When HgZn5S3Te3 (P3m1, no. 156) is calculated with LC-ωPBE, the computed maximum gap around the Fermi energy is 4.931 eV and the computed E_gap (HOMO-LUMO) is 4.931 eV. We ran DFT-HSE06 on chalcopyrite CuGaSe2 and found that its computed maximum gap around the Fermi energy is 1.370 eV and its computed E_gap (HOMO-LUMO) is 1.370 eV. In the lab, CuGaSe2 (I-42d) shows a band gap of 1.63 eV (chalcopyrite, 298 K, one of two listed values). We ran HISS on Li2BaAs2 (I4/mmm, no. 139) and found that its computed maximum gap around the Fermi energy is 0.798 eV and its computed E_gap (HOMO-LUMO) is 0.798 eV. When MgCd4Zn2Te7 (Imm2, no. 44) is calculated with SCAN0, the computed maximum gap around the Fermi energy is 2.522 eV and the computed E_gap (HOMO-LUMO) is 2.522 eV. We ran AK13 on Sr2SnO4 (Cmce, no. 64) and found that its computed maximum gap around the Fermi energy is 4.186 eV and its computed E_gap (HOMO-LUMO) is 4.186 eV. Measurements on it find an optical gap of 4.6 eV (roughly, at an unstated temperature, by optical absorption). We ran DFT-HSE06 on Cs4KCuO2Se (P4/mmm) and found that its computed maximum gap around the Fermi energy is 2.085 eV and its computed E_gap (HOMO-LUMO) is 2.085 eV. We ran HSE12s on a silver dopant on an antimony site in tetradymite-type Sb2SeTe2 (R-3m, no. 166) (1 out of 14) (remark: doubtful: the k-mesh, or the interpolation on it, may be too coarse) and found that its computed maximum gap around the Fermi energy is 0.454 eV. In the lab, undoped Sb2SeTe2 (R-3m) shows a band gap of 0.34 eV (296 K, optical transmission). When a silver dopant on a germanium site in ilmenite-type ZnGeO3 (1 out of 8) is calculated with revPBE0 (remark: doubtful: the run may have ended in a false, metastable or unconverged electronic or spin state), the computed maximum gap around the Fermi energy is 1.546 eV and the computed E_gap (HOMO-LUMO) is 0.000 eV. We ran HSE06+D3(BJ) on a zinc dopant on an aluminum site in Ca2Al2Se5 (P-3m1, no. 164) (1 out of 8) and found that its computed maximum gap around the Fermi energy is 1.832 eV and its computed E_gap (HOMO-LUMO) is 0.000 eV. We ran DFT-HSE06 on a manganese dopant on a titanium site in tetragonal Mg2TiO4 (1 out of 4) and found that its computed maximum gap around the Fermi energy is 4.220 eV, its computed E_gap (HOMO-LUMO) is 4.220 eV, its M_tot per cell is 3 Bohr magnetons and its highest spin moment of any atom is 2.986 Bohr magnetons. We ran HSE12s+SOC on KCd4P3 (R-3m, no. 166) and found that its computed maximum gap around the Fermi energy is 0.640 eV and its computed E_gap (HOMO-LUMO) is 0.640 eV. When an iridium dopant on a silver site in chalcopyrite AgInSe2 (1 out of 8) is calculated with DFT-HSE06 (remark: doubtful: the moment doesn't fit the electron count, so bands are partly filled on this k-mesh), the computed maximum gap around the Fermi energy is 0.275 eV, the computed E_gap (HOMO-LUMO) is 0.000 eV, the M_tot per cell is 2.25 Bohr magnetons and the highest spin moment of any atom is 1.396 Bohr magnetons. Experiment gives undoped AgInSe2 (chalcopyrite, I-42d) a band gap of 1.24 eV (300 K). When a gallium dopant on a mercury site in HgAlSCl (P3m1, no. 156) (1 out of 9) is calculated with rVV10, the computed maximum gap around the Fermi energy is 1.317 eV and the computed E_gap (HOMO-LUMO) is 0.000 eV. We ran TASK on a platinum dopant on a boron site in w-BN (P6_3mc, no. 186) (1 out of 24) and found that its computed maximum gap around the Fermi energy is 3.332 eV and its computed E_gap (HOMO-LUMO) is 0.000 eV. As measured, undoped BN (phase not stated) has a band gap of 6.4 eV (300 K, indirect). When a sulfur dopant on an oxygen site in SrBi2O6 (P-31m, no. 162) (1 out of 18) is calculated with DD-r2SCANH, the computed maximum gap around the Fermi energy is 2.743 eV and the computed E_gap (HOMO-LUMO) is 2.743 eV. In experiments on undoped SrBi2O6 (P-31m), the optical gap is 1.93 eV (diffuse reflectance). We ran DFT-HSE06 on the neutral zinc vacancy in Cd3ZnSe4 (Amm2, no. 38) (32-site supercell) and found that its computed maximum gap around the Fermi energy is 1.713 eV and its computed E_gap (HOMO-LUMO) is 0.000 eV. When Pd substituting for Sc (site 3 of 3) in B-type Sc2O3 (C2/m) (1 in 12) is calculated with r2SCAN+rVV10 (remark: doubtful), the computed maximum gap around the Fermi energy is 1.063 eV. Experimentally, undoped Sc2O3 (cubic, Ia-3) has a band gap of 6.0 eV. We ran DFT-HSE06 on Ni substituting for V in MgVO3 (Cmcm) (1 in 6) (remark: doubtful) and found that its computed maximum gap around the Fermi energy is 1.148 eV. We ran DFT-PBEsol on Ba2GeO4 (I4/mmm, no. 139) and found that its computed maximum gap around the Fermi energy is 2.504 eV and its computed E_gap (HOMO-LUMO) is 2.504 eV. When a sulfur dopant on an arsenic site in Cs2In2As2O (C2/m, no. 12) (1 out of 8) is calculated with N12, the computed maximum gap around the Fermi energy is 0.760 eV and the computed E_gap (HOMO-LUMO) is 0.000 eV. We ran DFT-HSE06 on chalcopyrite CuGaTe2 and found that its computed maximum gap around the Fermi energy is 1.400 eV and its computed E_gap (HOMO-LUMO) is 1.400 eV. Experiment gives CuGaTe2 (I-42d) a band gap of 1.23 eV (chalcopyrite). We ran r2SCAN+D3(BJ) on a titanium dopant on an indium site (site 2 of 2) in monoclinic InVO4 (C2/m, no. 12) (1 out of 4) (remark: doubtful) and found that its computed maximum gap around the Fermi energy is 2.618 eV. When V substituting for Cr (site 2 of 2) in CaCr2Se4 (P2/m) (1 in 8) is calculated with GW (G0W0@r2SCAN) (remark: doubtful), the computed maximum gap around the Fermi energy is 1.271 eV and the computed E_gap (HOMO-LUMO) is 1.271 eV. When Rb3MgH5 (I4/mcm, no. 140) is calculated with DD-RSH-CAM, the computed maximum gap around the Fermi energy is 5.795 eV and the computed E_gap (HOMO-LUMO) is 5.795 eV. We ran DD-RSH-CAM on HfTi3O8 (Cm, no. 8) and found that its computed maximum gap around the Fermi energy is 4.960 eV and its computed E_gap (HOMO-LUMO) is 4.960 eV. We ran DD-RSH-CAM on neutral interstitial titanium in ZnTiNb2O8 (P2, no. 3) (24-site supercell) and found that its computed maximum gap around the Fermi energy is 2.831 eV, its computed E_gap (HOMO-LUMO) is 0.000 eV, its M_tot per cell is 2 Bohr magnetons and its highest spin moment of any atom is 0.729 Bohr magnetons. We ran DFT-r2SCAN on a rhenium dopant on a magnesium site in post-perovskite MgSiO3 (25% Re substitution) (remark: doubtful) and found that its computed maximum gap around the Fermi energy is 2.053 eV. Experimentally, undoped MgSiO3 (enstatite, Pbca) has a band gap of 8.8 eV (300 K, normal-incidence specular reflectance). We ran DFT-HSE06 on a platinum dopant on a silicon site in Mg2SiO4 (P-3m1, no. 164) (1 out of 6) and found that its computed maximum gap around the Fermi energy is 3.958 eV and its computed E_gap (HOMO-LUMO) is 3.958 eV. In the lab, undoped Mg2SiO4 (forsterite, Pnma) shows a band gap of 8.7 eV (300 K, normal-incidence specular reflectance). We ran PBEsol+U+SOC on CaF2 (Pnma, no. 62) and found that its computed maximum gap around the Fermi energy is 7.679 eV and its computed E_gap (HOMO-LUMO) is 7.679 eV. Experimentally, CaF2 (Fm-3m) has a band gap of 12.0 eV (approximate value). We ran B3PW91 on InAl5Sb6 (P3m1, no. 156) and found that its computed maximum gap around the Fermi energy is 1.865 eV and its computed E_gap (HOMO-LUMO) is 1.865 eV. When RbSbS2 (P-1) is calculated with DFT-HSE06, the computed maximum gap around the Fermi energy is 2.499 eV and the computed E_gap (HOMO-LUMO) is 2.499 eV. We ran M05 on a bismuth dopant on a magnesium site (site 3 of 3) in Mg3Cd3S5Se (Pm, no. 6) (1 out of 6) (remark: doubtful: the moment doesn't fit the electron count, so bands are partly filled on this k-mesh) and found that its computed maximum gap around the Fermi energy is 1.588 eV, its computed E_gap (HOMO-LUMO) is 0.000 eV, its M_tot per cell is 0.750 Bohr magnetons and its highest spin moment of any atom is 0.193 Bohr magnetons.